{"compound": "LiY7Cu16O32", "space_group": "P2", "method": "HSE06", "remark": "the magnetic order is undecided", "magnetic moment [μB/atom]": 0.11}
{"compound": "hexagonal KLa2Te3(10-10)", "space_group": "P63/mmc", "method": "r2SCAN+rVV10", "surface energy [J/m2]": 0.59}
{"compound": "lanthanum hafnate pyrochlore", "method": "an estimate of Ce³⁺'s light (PBEsol ΔSCF and a learned potential's force constants, scaled to measurement)", "estimated energy of Ce³⁺'s 5d-4f emission [eV]": 3.37}
{"compound": "orthorhombic TiNbNi6", "space_group": "Pmm2", "method": "r2SCAN", "density [g/cm³]": 8.71, "energy above competing phases [meV/atom]": 30, "cohesive energy [eV/atom]": 5.20, "states at Fermi level [per eV per atom]": 0.63}
{"compound": "tetragonal Rb4Ag3Cl10", "space_group": "I4/mmm", "method": "r2SCAN+rVV10", "elongation of the equilibrium shape": 1, "flatness of the equilibrium shape": 1.63, "share of the equilibrium shape on its main form of face [%]": 47, "mean surface energy of the equilibrium shape [J/m²]": 0.24, "formation energy of a 5 nm particle [eV per atom]": -1.411}
{"compound": "NaCuReCl6", "space_group": "P21", "system": "(001) surface, slab: large", "method": "the study of adsorption in HSE06 (starting from r2SCAN+rVV10's structures)", "adsorption energy of CO by HSE06 [eV]": -0.65}
{"compound": "Ti4GeSi3", "space_group": "P21/m", "system": "(100) surface", "method": "r2SCAN", "work function [eV]": 3.94}
{"compound": "hexagonal Nb4In2SnB2", "space_group": "P-6m2", "method": "r2SCAN+rVV10", "density [g/cm³]": 7.86, "energy above competing phases [meV/atom]": 57, "cohesive energy [eV/atom]": 5.81, "states at Fermi level [per eV per atom]": 0.36}
{"compound": "TlLu7Ge4O20", "space_group": "P1", "method": "r2SCAN", "shear modulus [GPa]": 58, "Young's modulus [GPa]": 154}
{"compound": "hexagonal CuNbSe2", "space_group": "P63mc", "method": "HSE06", "calculated least direct gap [eV]": 1.51, "calculated band gap with spin-orbit coupling [eV]": 0.26}
{"compound": "tetragonal CsRaBiTeO6", "space_group": "P42/mmc", "method": "r2SCAN", "formation energy [eV/atom]": -1.74}
{"compound": "orthorhombic Y3BiO7", "space_group": "Cmcm", "method": "HSE06", "volume [Å³/atom]": 13.7}